DFT results

According to r²SCAN, SrZn₂P₂ (P3̄m1, no. 164) has a shear modulus G of 47 GPa and a Young's modulus of 115 GPa.
At the r2SCAN+rVV10 level, SrGaAlTe₄ (I222, no. 23) shows a shear modulus G of 18 GPa and a Young's modulus of 45 GPa.
At the r2SCAN+rVV10 level, Sc3TlB (Pm-3m) shows a shear modulus G of 63 GPa and a Young's modulus of 150 GPa.
According to PBEsol, Bi₄InTe₇ (P3̄m1, no. 164) has a shear modulus G of 17 GPa and a Young's modulus of 43 GPa.
According to r²SCAN, LiGa(PO₄)F (P1̄, no. 2) has a shear modulus G of 61 GPa and a Young's modulus of 153 GPa.
At the r²SCAN level, Ta₄AlC₃ (P6₃/mmc, no. 194) shows a shear modulus G of 159 GPa and a Young's modulus of 393 GPa. In experiments on Ta4AlC3 (P63/mmc), the shear modulus is 132 GPa and the Young's modulus is 324 GPa (β, 413 MAX phase).
According to r2SCAN+U, AgCoPO₄ (P1̄, no. 2) has a shear modulus G of 34 GPa and a Young's modulus of 91 GPa.
According to r²SCAN, Pd₄SiAs (Pnma, no. 62) has a shear modulus G of 43 GPa and a Young's modulus of 120 GPa.